tetragonal MgBePb2P4 (I-4) by r2SCAN meta-GGA (remark: doubtful) -> mean electron mass 0.22 m_e
monoclinic Ta3Nb3As3Sb2P (C2), at 2 gigapascals by r2SCAN meta-GGA -> lowest optical phonon at the zone centre (negative if imaginary) 84.51 cm⁻¹
B19 MoIr, -1% (001) biaxial strain by DFT (PBEsol) -> longest distance from Ir to its first shell of neighbours 2.789 Å, strain normal to the (001) plane 0.637 %
rhombohedral AsAt3 (R-3), at 6 gigapascals by r2SCAN+rVV10 -> volume 32.8 Å³/atom
TaTi2N3 (P31m) by PET-OMAD-S (machine-learned potential) (remark: without LO-TO splitting) -> top optical phonon 589 cm-1
tetragonal BaAu2O2 (I41/amd) by PET-OMat-S (machine-learned potential) (remark: without LO-TO splitting) -> top optical phonon 526 cm-1
orthorhombic ScW5 (Cmmm) by DFT (PBEsol) -> volume 16.1 Å³/atom
tetragonal TaRu2Ag (I-4m2) by r2SCAN meta-GGA (remark: doubtful) -> phonon-limited resistivity at 300 K 122.6 μΩ cm
AlB2-type ScB2 (P6/mmm), ε_[0001] = +3%, uniaxial by r2SCAN meta-GGA (remark: without LO-TO splitting) -> top optical phonon 764 cm-1
monoclinic Ti6LiZn2Sn3 (C2/m) by SG4 -> energy of formation -0.33 eV/atom
monoclinic Zr3TiZn2N2 (Pm) by optPBE-vdW -> energy of formation -1.05 eV/atom
CeFeGe3 (I4mm), -2% uniaxial strain along [001] by DFT (PBEsol) (remark: without LO-TO splitting) -> top optical phonon 339 cm-1
tetragonal Mg2AgGaS4 (I-42m) by HLE16 -> mean electronic relative permittivity 3.868, long-wavelength refractive index (mean over directions) 1.967, birefringence (extraordinary less ordinary index) -0.033
hexagonal Zn3Ag (P-6m2) by DFT (PBEsol) -> Drude plasma energy (mean over directions) 8.250 eV, Drude plasma energy (in the basal plane) 8.180 eV, Drude plasma energy (along c) 8.387 eV, resistivity times mean free path, ρλ (mean over directions) 9.693 10⁻¹⁶ Ω m², resistivity times mean free path, ρλ (in the basal plane) 9.384 10⁻¹⁶ Ω m², resistivity times mean free path, ρλ (along c) 10.38 10⁻¹⁶ Ω m²
orthorhombic TaWN2 (Cmc21) by BEEF-vdW -> energy of formation -0.54 eV/atom
Lu2H2ClI3 (P3m1) by rVV10 -> energy of formation -1.47 eV/atom
tetragonal MgTi2Rh (P4mm), at 6 gigapascals by HSE06 hybrid DFT -> lowest optical phonon at the zone centre (negative if imaginary) 172.0 cm⁻¹
BaPdAs2 (Cmcm) by DFT (PBEsol) -> energy of formation -0.87 eV/atom
wurtzite BP (P63mc), ε_[11-20] = -0.8%, uniaxial by DFT (PBEsol) -> volume 11.5 Å³/atom; vs measured: unstrained BP (F-43m): volume = 11.77 Å³/atom (diffraction)
AlB2-type ZrB2 (P6/mmm), +0.5% (10-10) biaxial strain by r2SCAN meta-GGA (remark: without LO-TO splitting) -> top optical phonon 775 cm-1
orthorhombic BaRhO2 (Cmcm) by MACE-MPA-0 (machine-learned potential) -> volume 17.5 Å³/atom
monoclinic HfZrS3Te (Cm), +0.75% (100) biaxial strain by vdW-DF2 -> volume 28.1 Å³/atom
tetragonal BaS2 (I4/mcm) by r2SCAN meta-GGA -> lattice constant a 6.363 Å, lattice constant c 8.208 Å, density 4.027 g/cm³, mean distance to the nearest neighbour 2.494 Å; vs measured: BaS2 (YbS2 type, C2/c): density = 3.84 g/cm³ (single crystal, X-ray density, X-ray diffraction)
rhombohedral Cd2Pb2SnS5 (R3m) by r2SCAN meta-GGA -> energy of formation -0.64 eV/atom